First-principles data

compound  symmetry  system  method  remark  atomic volume [Å3/atom]  observed
ThOHBr  R-3m  -  SevenNet-0+D3(BJ) (machine-learned potential)  -  17.5  -
Sn<sub>3</sub>Cd<sub>2</sub>O<sub>8</sub>  No. 12  pressure: 6 GPa  r²SCAN  -  13.0  -
L12 Pt<sub>3</sub>Fe  -  -  GGA-PBEsol  not the ground state  14.3  volume 14.42 Å³/atom (diffraction)
ordered Zn<sub>0.5</sub>Hg<sub>0.5</sub>Se  No. 156  -  LDA  -  24.9  -
Ti3Cu2Pd  P4/mmm  -  GGA-PBEsol  -  14.2  -
InRuSc<sub>2</sub>  No. 123  pressure: 3 GPa  GGA-PBEsol  -  18.3  InRuSc2 (P4/mmm) at ambient pressure: volume 19.23 Å³/atom (293 K, diffraction)
VSb<sub>2</sub>  No. 140  biaxially strained by -2% in the (110) plane  LDA  -  18.6  unstrained VSb2 (I4/mcm): volume 20.18 Å³/atom (293 K, diffraction)
Fe5NiGa2  I4/mmm  -3% biaxial strain in the (100) plane  GGA-PBEsol  -  11.1  -
TiGeO<sub>4</sub>  No. 119  biaxially strained by -1.2% in the (110) plane  r²SCAN  -  10.8  -
In<sub>6</sub>NP<sub>4</sub>As  No. 146  -  MACE-MPA-0+D3(BJ) (machine-learned potential)  -  24.0  -
Ir4Pd2In5Ga  I4/mmm  -  r²SCAN  -  16.5  -
ordered Hf<sub>0.75</sub>Ti<sub>0.25</sub>S<sub>2</sub>  No. 12  -  r²SCAN  -  21.4  -
Zn<sub>2</sub>Cu<sub>2</sub>La  No. 139  biaxially strained by +2% in the (110) plane  r²SCAN  -  18.2  -
AlGa<sub>2</sub>ZnCa  No. 119  biaxially strained by -1.5% in the (001) plane  HISS  -  18.8  -
W2CSi  Imm2  -  r²SCAN+rVV10+SOC  -  12.7  -
Mg<sub>3</sub>BN<sub>3</sub>  No. 123  -  GGA-PBEsol  -  10.7  Mg3BN3 (P63/mmc): volume 12.46 Å³/atom (diffraction)